DFT results

epsilon-W2C was studied in DFT-r2SCAN, where its V/N equals 12.5 Å3/atom.

niobium cobalt silicide (NbCoSi) (#216) (using the MoCoSi cell parameters) was studied in HSEsol, where its magnetization M equals 0.00 μB/atom.

Sr3V2O8 (R-3m) (-1.5% biaxial strain in the (0001) plane) was studied in DFT-PBEsol, where its V/N equals 13.6 Å3/atom. When unstrained Sr3V2O8 (R-3m) is measured, the volume is 14.10 Å³/atom (diffraction).

SiSSe (#14) (uniaxial [001] strain of -2%) was studied in DFT (LDA) (remark: doubtful), where its electron effective mass equals 0.57 m_0.

TlInF6 (R-3) was studied in DFT (LDA), where its arithmetic mean of the Voigt and Reuss shear moduli equals 18.52 GPa, its polycrystalline Young's modulus (Hill) equals 50.89 GPa, its elastic stiffness constant C11 equals 88.41 GPa, its elastic stiffness constant C12 equals 55.11 GPa and its elastic stiffness constant C13 equals 58.96 GPa.

Cr4PtPd2Ni3 intermetallic (#99) was studied in DFT-PBEsol (remark: not the ground state), where its near-Fermi-level density of states (DOS, window half-width ≈ 0.2 eV) equals 1.214 states/eV per atom, its spin polarization P close to the Fermi level equals 2.43 %, its arithmetic mean of the Voigt and Reuss shear moduli equals 112.7 GPa, its polycrystalline Young's modulus (Hill) equals 294.5 GPa, its elastic stiffness constant C11 equals 479.3 GPa and its elastic stiffness constant C12 equals 102.4 GPa.

BaBiPO6 (#149) was studied in CAM-B3LYP, where its theoretical direct band gap equals 5.940 eV.

Within DFT-HSE06, Au6CuAl2 intermetallic (#12) is found to have a near-Fermi-level density of states (DOS, window half-width ≈ 0.2 eV) of 0.223 states/eV per atom.